{"compound": "TaWMo", "space_group": "I4mm", "system": "neutral Mo-on-W antisite defect (Mo_W), 27-atom cell, from the pure elements", "method": "PET-OMat-S (machine-learned potential)", "formation energy [eV]": -0.1}
{"compound": "Fe4Ni", "space_group": "C2/m", "system": "(100) face, 11.6 Å film", "method": "PBE", "work function [eV]": 4.1}
{"compound": "ordered Sn0.75Ge0.25O2", "space_group": "Cmmm", "system": "neutral vacant O site (Va_O) (site 2 of 3), 24-atom cell, from the pure elements", "method": "PBE+D3(BJ)", "remark": "doubtful: it includes the strain energy of another functional's geometry", "formation energy [eV]": 3.5}
{"compound": "Ta2ZnS4", "space_group": "P-3m1", "system": "Ni substituting for Zn, 1 in 4", "method": "vdW-DF", "remark": "doubtful", "electronic density of states near the Fermi level (within about 0.4 eV) [states/eV per atom]": 0.219, "spin polarisation of the electronic states near the Fermi level [%]": -24.51}
{"compound": "Hf3SSe5", "space_group": "R3", "system": "sheet, 2 layers", "method": "r²SCAN+D3(BJ)", "direction-averaged hole mass mh (harmonic mean) [m0]": 0.213}
{"compound": "ordered GeS0.25Se0.75", "space_group": "Pmc21", "system": "two-dimensional structure, 2 layers", "method": "rev-vdW-DF2", "computed bandgap energy [eV]": 1.1, "measured": "GeS0.25Se0.75 (alloy, Pnma): band gap = 1.27 eV (nanostructure, diffuse reflectance)"}
{"compound": "Cu3Au-type HfIr3", "system": "(111) face, 9.1 Å film", "method": "r2SCAN", "work function [eV]": 4.8}
{"compound": "Hf4S2Se3Te3", "space_group": "P3m1", "system": "neutral Te-on-Se antisite defect (Te_Se) (site 2 of 3), 36-atom cell", "method": "optB88-vdW", "electronic density of states near the Fermi level (within about 0.4 eV) [states/eV per atom]": 0.212}
{"compound": "Be2LaScO5", "space_group": "Cc", "method": "PBEsol", "direction-averaged hole mass mh (harmonic mean) [m0]": 1.233}
{"compound": "In5SbPAs3", "space_group": "P1", "method": "B3LYP", "remark": "doubtful: it includes the strain energy of another functional's geometry", "ΔH_mix relative to In5P2As3 (C2) and In5Sb2As3 (C2) [meV/atom]": 16.16}
{"compound": "θ-alumina", "system": "(001) face, 11.0 Å film", "method": "PBE", "computed minimum direct energy gap [eV]": 2.696, "measured": "bulk Al2O3 (sapphire, R-3c): band gap = 9.0 eV"}
{"compound": "AlInGa6As8", "space_group": "Pm", "method": "PBE", "ρ_calc [g/cm^3]": 4.931, "average nearest-neighbor distance [Å]": 2.492, "length of lattice vector a [Å]": 7.100, "b [Å]": 4.104, "c-axis lattice parameter [Å]": 13.61, "β (conventional cell) [deg]": 100.1}
{"compound": "Ta2CuS4", "space_group": "P3m1", "system": "P substitutional on S (P_S) (site 3 of 4), 1 in 16", "method": "PBEsol", "remark": "doubtful", "electronic density of states near the Fermi level (within about 0.4 eV) [states/eV per atom]": 0.407}
{"compound": "Cu4SnP10", "space_group": "R3m", "system": "Se substitutional on P (Se_P) (site 1 of 4), 1 in 20", "method": "r²SCAN+rVV10", "remark": "doubtful: it includes the strain energy of another functional's geometry", "substitution energy [eV]": 1.0}
{"compound": "ReSSe", "space_group": "P-6m2", "method": "PBE+D3(BJ)", "computed bandgap energy [eV]": 0.0, "measured": "ReSSe (alloy, P-1): optical gap = 1.39 eV (exciton peak in optical absorption)"}
{"compound": "PtMoSe3Te", "space_group": "P3m1", "system": "I substitutional on Te (I_Te), 1 in 4", "method": "PET-MAD-S 1.6 (machine-learned potential)", "remark": "doubtful: it includes the strain energy of another functional's geometry", "substitution energy [eV]": 0.9}
{"compound": "wurtzite magnesium oxide", "system": "(10-10) face, 14.3 Å film", "method": "HSE03", "computed bandgap energy [eV]": 4.1, "measured": "bulk MgO (Fm-3m): band gap = 7.7 eV (direct, optical)"}
{"compound": "ordered Hf0.75Ti0.25S2", "space_group": "P2/m", "system": "neutral vacant S site (Va_S) (site 1 of 4), 24-atom cell", "method": "LDA", "remark": "doubtful: the moment doesn't fit the electron count, so bands are partly filled on this k-mesh", "total spin moment ms of the cell [μB]": 1.761, "maximum spin magnetic moment on a single atom [μB]": 0.686}
{"compound": "CuPt-ordered Ga0.5Al0.5As", "space_group": "R3m", "system": "(11-20) face, 12.1 Å film", "method": "PBEsol", "γ_surf [J/m²]": 0.8}
{"compound": "ordered Mg0.5Cd0.5Te", "space_group": "P3m1", "system": "(11-20) face, 7.0 Å film", "method": "LDA", "remark": "doubtful: it includes the strain energy of another functional's geometry", "γ_surf [J/m²]": 0.4}
{"compound": "GeSi11", "space_group": "P-4m2", "system": "neutral vacant Ge site (Va_Ge), 48-atom cell, Si-rich", "method": "PBEsol", "remark": "doubtful: it includes the strain energy of another functional's geometry", "formation energy [eV]": 3.8}
{"compound": "Mg5ZnO6", "space_group": "Cm", "system": "neutral O vacancy (site 5 of 6), 36-atom cell", "method": "PBEsol", "average outward displacement of the defect's nearest neighbors [Å]": 0.024, "maximum atomic displacement in the host lattice [Å]": 0.066}
{"compound": "Cr2WMoN4", "space_group": "P3m1", "system": "Ti substitutional on Mo (Ti_Mo), 1 in 4", "method": "TPSS", "remark": "doubtful: it includes the strain energy of another functional's geometry", "substitution energy [eV]": -2.6}
{"compound": "cobalt", "space_group": "Fd-3m", "system": "(001) face, 4.3 Å film", "method": "PBE", "magnetic moment [Bohr magnetons per atom]": 1.8}
{"compound": "ordered Mg0.5Zn0.5Cl2", "space_group": "C2/m", "method": "LDA", "remark": "doubtful", "direction-averaged hole mass mh (harmonic mean) [m0]": 1.286}
{"compound": "La2SnS5", "space_group": "Pbam", "system": "Bi substituting for Sn, 1 in 4", "method": "PBE", "length of lattice vector a [Å]": 7.870, "b [Å]": 11.46, "c-axis lattice parameter [Å]": 4.091, "average nearest-neighbor distance at the 6-coordinate dopant site [Å]": 2.782, "ΔV/V (per-atom volumes) [%]": 1.016}
{"compound": "K2MnPI", "space_group": "Ima2", "system": "neutral K self-interstitial (K_i), 30-atom cell, from the pure elements", "method": "PBE", "remark": "not the ground state", "formation energy [eV]": 0.0}
{"compound": "RuCoGeSi", "space_group": "P21", "system": "(100) face, 4.6 Å film", "method": "PBE", "work function [eV]": 4.4}
{"compound": "Fe2Co", "system": "(001)-oriented slab, about 12 Å thick ({110} on the underlying cubic axes)", "method": "PBE", "electronic density of states near the Fermi level (within about 0.2 eV) [states/eV per atom]": 0.793, "spin polarisation of the electronic states near the Fermi level [%]": -55.55, "maximum spin magnetic moment on a single atom [μB]": 2.703}
{"compound": "SnSi4", "space_group": "Cm", "system": "neutral Sn vacancy (site 1 of 2), 30-atom cell", "method": "PBE", "remark": "doubtful: the moment doesn't fit the electron count, so bands are partly filled on this k-mesh", "total spin moment ms of the cell [μB]": 0.556, "maximum spin magnetic moment on a single atom [μB]": 0.122}
{"compound": "tetradymite-type Sb2SeTe2", "space_group": "R-3m", "system": "sheet, 2 layers", "method": "PBEsol+D3", "ionization energy [eV]": 4.8}
{"compound": "zirconium silicate", "space_group": "F-43m", "method": "SevenNet-l3i5 (machine-learned potential)", "formation energy [eV per atom]": -3.0, "measured": "ZrSiO4 (phase not stated): formation enthalpy = -2033.4 kJ/mol, or -3.5125 eV/atom (298 K)"}